HfNiSi2 [Pmn21], (100) surface, 7.7 Å film by r²SCAN → calculated electronic band gap 0.00 eV
yttrium monoaluminate [#155] by HSE06@PBE → calculated electronic band gap 6.05 eV
LiZnPS4 [I-4], (100) surface, 11.4 Å film by HSE06@PBE → calculated electronic band gap 3.78 eV; vs experimental value: bulk LiZnPS4 (I-4): band gap 3.38 eV (powder, optical gap)
ZnMg₂O₃(010) surface [#12], 4.5 Å thick film by HSE06@PBE → calculated electronic band gap 2.49 eV